Computed values

rock-salt CdTe [Fm-3m], -0.75% biaxial strain in the (110) plane; DFT-PBEsol; cell volume per atom 26.9 A^3/atom [expt.: unstrained CdTe (F-43m): volume 34.01 Å³/atom (diffraction)]
Co3Ni3GeSi5 [Pmm2, no. 25], -0.5% biaxial strain in the (001) plane; DFT-r2SCAN; average DOS within approximately ±0.4 eV of the Fermi level 0.284 states/eV per atom; spin polarization P close to the Fermi level -28.67 %; maximum site-projected spin moment 0.670 μB
Si2S3Se [P-1], P-1 order with 50% unlike pairs; r2SCAN+D3(BJ); harmonic average of the effective mass of holes over crystal directions 1.434 m_e; relative energy E_rel (reference: Cm ordering) 0.150 meV/atom
Sc2Zr2O7 [Fd-3m]; SevenNet-l3i5 (machine-learned potential); VRH shear modulus G 70.64 GPa; E_Hill 184.6 GPa; elastic constant C11 309.3 GPa; elastic constant C12 83.49 GPa; elastic constant C44 51.12 GPa; Poisson's ratio (Hill) 0.306
Sr2CoSbO6 [I4/m], on the lattice of Sr2CoBiO6; BLYP; net spin moment 0.38 μB per atom
La2Ni2In [P4/mbm, no. 127]; SCAN; average DOS within approximately ±0.2 eV of the Fermi level 0.665 states/eV per atom
magnesium acetylide (MgC2) [P4_2/mnm, no. 136], -1.5% biaxial strain in the (100) plane; DFT-r2SCAN; cell volume per atom 12.5 A^3/atom
Fe3Co2PtNi6 [Pm, no. 6]; DFT (LDA); net spin moment 1.21 μB per atom